* dhcp Al (P6₃/mmc, #194), biaxially strained by +3% in the (0001) plane: MEAM (force field) average volume per atom 17.1 Å^3/atom; vs expt.: unstrained Al (Fm-3m): volume 16.60 Å³/atom (diffraction)
* Pb₃ZrTi₂O₉ (Pm, #6), biaxially strained by +2.25% in the (001) plane: revPBE mh* (harmonic average over directions) 0.592 mₑ
* YGe₂SbTe₅ (P3m1, #156): rev-vdW-DF2 mass density 6.057 g cm⁻³, average nearest-neighbor distance ⟨dNN⟩ 2.980 Å, a 4.276 Å, lattice parameter c 17.21 Å, average distance from the Y site to its 6 nearest neighbors 3.071 Å
* Mg₃ZnO₄ (Pm3̄m, #221): PBE a 4.273 Å, mass density 4.307 g cm⁻³, average nearest-neighbor distance ⟨dNN⟩ 2.136 Å
* W₃ReO₁₂ (Im3̄m, #229): PBE mass density 6.899 g cm⁻³, average nearest-neighbor distance ⟨dNN⟩ 1.903 Å, a 7.649 Å, average distance from the Re site to its 6 nearest neighbors 1.892 Å
* TlGaSeTe (C2), +2.25% shear strain between [100] and [010]: PBE0@PBE (remark: doubtful: the k-points may have missed a band edge, or a crossing of bands) calculated bandgap 1.23 eV
* InB₅N₄Sb₂ (Cm, #8): rev-vdW-DF2 (remark: doubtful: the cells may differ in a second way, such as a distortion that only some of them made, so their differences needn't come from the stated change) density of states N(E) averaged over approximately EF ± 0.4 eV 0.097 states/eV per atom
* C54 TiSi2 (Fddd), at 9 GPa: r2SCAN density of states N(E) averaged over approximately EF ± 0.2 eV 0.327 states/eV per atom, melting point 2142 K; vs expt.: TiSi2 (C54 orthorhombic, Fddd) at ambient pressure: melting point 1540 °C
* Sn₂S₃Se (P3m1, #156): vdW-DF-C09 calculated bandgap 0.00 eV
* SnBi (I-4m2), +2.4% biaxial strain in the (100) plane: PBEsol calculated bandgap 0.00 eV
* In₂TeS (Fmmm, #69), uniaxial strain ε = +1.6% along [001]: PBEsol average volume per atom 28.1 Å^3/atom
* elpasolite Cs2NaBiF6 (Fm-3m): SevenNet-l3i5 (machine-learned potential) lowest optical-branch frequency at the BZ center (negative for an imaginary mode) 38.09 cm-1
* InGa₂P₃ (I4̄m2, #119): PBEsol elastic-constant Debye temperature TD 374.8 K
* Sr2AlTaO6 (P4/mmm): PBEsol calculated minimum direct band gap 1.635 eV
* BiFe₂SbO₆ (Cm, #8), biaxially strained by +2% in the (100) plane: r2SCAN total magnetic moment per atom 1.00 μB per atom
* W7Co (C2/m): r2SCAN (remark: not the ground state) average distance from the Co site to its 8 nearest neighbors 2.722 Å